Calculations on trigonal GeSi5C6 (P3m1, No. 156) (at a pressure of 2 GPa) with DFT (PBE) yield a lattice constant a of 3.111 Å, a lattice constant c of 15.27 Å, a density of 3.697 g/cm³, a mean distance to the nearest neighbour of 1.897 Å, a shortest distance from Ge to its first shell of neighbours of 1.931 Å and a longest distance from Ge to its first shell of neighbours of 1.996 Å. With DFT (PBE), we obtain for monoclinic GeSi5N8 (Pm, No. 6) (+1.5% [010] uniaxial strain) a lattice constant a of 7.696 Å, a lattice constant b of 2.999 Å, a lattice constant c of 7.719 Å, a density of 3.490 g/cm³, a mean distance to the nearest neighbour of 1.751 Å and a shortest distance from N to its first shell of neighbours of 1.726 Å. Calculations on rhombohedral V2O3 (-1.2% [0001] uniaxial strain) with DFT (PBEsol) yield a lattice constant a of 4.797 Å, a lattice constant c of 14.06 Å, a density of 5.330 g/cm³, a mean distance to the nearest neighbour of 1.944 Å, a shortest distance from O to its first shell of neighbours of 1.944 Å and a longest distance from O to its first shell of neighbours of 2.011 Å. Measurements on unstrained V2O3 (corundum, R-3c) find a = 4.952, c = 14.005 Å (298 K) and a density of 4.87 g/cm³ (given as specific gravity). Calculations on InAlNSb (Cm) with DFT (PBEsol) yield a lattice constant a of 17.05 Å, a lattice constant b of 3.222 Å, a lattice constant c of 5.791 Å, a density of 5.895 g/cm³, a mean distance to the nearest neighbour of 2.174 Å and a β of the conventional cell of 100.4 °. With DFT (PBEsol), we obtain for hexagonal Cs2Pt (P63/mmc, No. 194) (remark: doubtful) a lattice constant a of 5.660 Å and a mean distance to the nearest neighbour of 3.441 Å. With r2SCAN meta-GGA, we obtain for monoclinic Sn3SiO8 (C2/m, No. 12) (-0.5% biaxial strain parallel to (001)) a lattice constant a of 9.073 Å, a lattice constant b of 6.135 Å, a lattice constant c of 4.695 Å, a density of 6.510 g/cm³, a mean distance to the nearest neighbour of 1.897 Å and a shortest distance from Sn to its first shell of neighbours of 2.000 Å. With PBE+D3(BJ), we obtain for orthorhombic WMoSe4 (Pmma, No. 51) (+2% biaxial strain parallel to (100)) a lattice constant a of 12.66 Å, a lattice constant b of 3.346 Å, a lattice constant c of 5.796 Å, a density of 8.060 g/cm³, a mean distance to the nearest neighbour of 2.543 Å and a shortest distance from W to its first shell of neighbours of 2.541 Å. With DFT (PBEsol), we obtain for orthorhombic CoAgSi2 (Pmn21, No. 31) (at a pressure of 6 GPa) a lattice constant a of 3.103 Å, a lattice constant b of 5.643 Å, a lattice constant c of 6.040 Å, a density of 7.002 g/cm³ and a mean distance to the nearest neighbour of 2.318 Å. Calculations on cubic double perovskite Ba2CaOsO6 (+2.25% biaxial strain parallel to (111)) with DFT (PBEsol) yield a lattice constant a of 8.419 Å, a density of 6.698 g/cm³, a mean distance to the nearest neighbour of 2.159 Å and a strain normal to the (111) plane of -1.883 %. Experiment gives unstrained Ba2CaOsO6 (Fm-3m) a = 8.359 Å (diffraction). With DFT (PBE), we obtain for monoclinic GeSiN2O (P21, No. 4) (-1.5% biaxial strain parallel to (100)) a lattice constant a of 5.438 Å, a lattice constant b of 4.951 Å, a lattice constant c of 5.348 Å, a density of 3.723 g/cm³, a mean distance to the nearest neighbour of 1.702 Å and a shortest distance from Si to its first shell of neighbours of 1.639 Å. Calculations on 6H-ZnS (P63mc) with DFT (PBE) yield a lattice constant a of 3.845 Å, a lattice constant c of 18.86 Å, a density of 4.019 g/cm³, a mean distance to the nearest neighbour of 2.355 Å, a shortest distance from Zn to its first shell of neighbours of 2.355 Å and a longest distance from Zn to its first shell of neighbours of 2.360 Å. Experiment gives ZnS (P63mc) a = 3.82, c = 18.72 Å (6H) and a density of 4.099 g/cm³ (6H). With r2SCAN meta-GGA, we obtain for vacancy-ordered double perovskite Cs2TiCl6 a lattice constant a of 10.31 Å, a density of 3.186 g/cm³, a mean distance to the nearest neighbour of 2.644 Å, a shortest distance from Cs to its first shell of neighbours of 3.654 Å and a longest distance from Cs to its first shell of neighbours of 3.654 Å. Measurements on Cs2TiCl6 (Fm-3m) find a = 10.22 Å (K2PtCl6 type) and a density of 3.28 g/cm³ (298 K). Calculations on monoclinic ZrSeO4 (P2/m, No. 10) (at a pressure of 7.5 GPa) with DFT (PBEsol) yield a lattice constant a of 4.722 Å, a lattice constant b of 3.164 Å, a lattice constant c of 4.698 Å, a density of 5.542 g/cm³, a mean distance to the nearest neighbour of 2.013 Å and a mean distance from the Zr site to its 6 nearest neighbours of 2.064 Å. With DFT (PBEsol), we obtain for orthorhombic Ga2AlSb3 (Imm2, No. 44) (-1% [100] uniaxial strain) a lattice constant a of 4.299 Å, a lattice constant b of 13.01 Å, a lattice constant c of 6.150 Å, a density of 5.133 g/cm³, a mean distance to the nearest neighbour of 2.646 Å and a shortest distance from Al to its first shell of neighbours of 2.657 Å. Calculations on CdSnSeTe (Ima2) with r2SCAN meta-GGA yield a lattice constant a of 7.144 Å, a lattice constant b of 7.763 Å, a lattice constant c of 8.464 Å, a density of 6.194 g/cm³ and a mean distance to the nearest neighbour of 2.832 Å. With rev-vdW-DF2, we obtain for trigonal In7GaTeSe7 (P3m1, No. 156) a lattice constant a of 4.063 Å, a lattice constant c of 33.51 Å, a density of 5.386 g/cm³, a mean distance to the nearest neighbour of 2.668 Å, a shortest distance from In to its first shell of neighbours of 2.631 Å and a longest distance from In to its first shell of neighbours of 2.810 Å. Calculations on cubic Mg3Co2Ga (Fd-3m, No. 227) with DFT (PBE) yield a lattice constant a of 11.49 Å. Calculations on trigonal PdAuSn2 (P-3m1, No. 164) (-0.75% [0001] uniaxial strain) with DFT (PBE) yield a lattice constant a of 4.250 Å, a lattice constant c of 5.636 Å, a density of 10.18 g/cm³, a mean distance to the nearest neighbour of 2.794 Å, a shortest distance from Pd to its first shell of neighbours of 2.786 Å and a longest distance from Pd to its first shell of neighbours of 2.818 Å. Calculations on Ba2ZrTiO6 (P4/mmm) (-1.5% uniaxial strain along [001]) with DFT (PBEsol) yield a lattice constant a of 4.109 Å, a lattice constant c of 7.998 Å, a density of 6.268 g/cm³, a mean distance to the nearest neighbour of 2.161 Å, a shortest distance from O to its first shell of neighbours of 1.907 Å and a longest distance from O to its first shell of neighbours of 2.092 Å. Calculations on Ruddlesden–Popper Li2SrNb2O7 (I4/mmm, No. 139) (-2% biaxial strain parallel to (001)) with DFT (PBE) yield a lattice constant a of 3.900 Å, a lattice constant c of 18.85 Å, a density of 4.627 g/cm³, a mean distance to the nearest neighbour of 2.037 Å, a shortest distance from Nb to its first shell of neighbours of 1.892 Å and a longest distance from Nb to its first shell of neighbours of 2.157 Å. Experimentally, unstrained Li2SrNb2O7 (I4/mmm) has a = 3.958, c = 18.011 Å (diffraction). Calculations on trigonal Ru2Rh3Co3 (P3m1, No. 156) (+1% biaxial strain parallel to (0001)) with DFT (PBEsol) yield a lattice constant a of 2.661 Å, a lattice constant c of 16.56 Å, a density of 11.24 g/cm³, a mean distance to the nearest neighbour of 2.554 Å, a shortest distance from Co to its first shell of neighbours of 2.527 Å and a longest distance from Co to its first shell of neighbours of 2.661 Å. With DFT (PBE), we obtain for GaAlSbBi (P3m1) (-0.75% biaxial strain in the (0001) plane) a lattice constant a of 4.427 Å, a lattice constant c of 7.378 Å, a density of 5.668 g/cm³, a mean distance to the nearest neighbour of 2.717 Å, a shortest distance from Bi to its first shell of neighbours of 2.740 Å and a longest distance from Bi to its first shell of neighbours of 2.783 Å. Calculations on rhombohedral Hf4TaC5 (R-3m, No. 166) with DFT (PBEsol) yield a lattice constant a of 3.232 Å, a lattice constant c of 39.65 Å, a density of 13.26 g/cm³ and a mean distance to the nearest neighbour of 2.273 Å. Calculations on ZrSn3S8 (R-3m) (+1.6% uniaxial strain along [0001]) with DFT (PBE) yield a lattice constant a of 7.449 Å, a lattice constant c of 18.54 Å, a density of 3.935 g/cm³, a mean distance to the nearest neighbour of 2.603 Å, a shortest distance from S to its first shell of neighbours of 2.594 Å and a longest distance from S to its first shell of neighbours of 2.611 Å.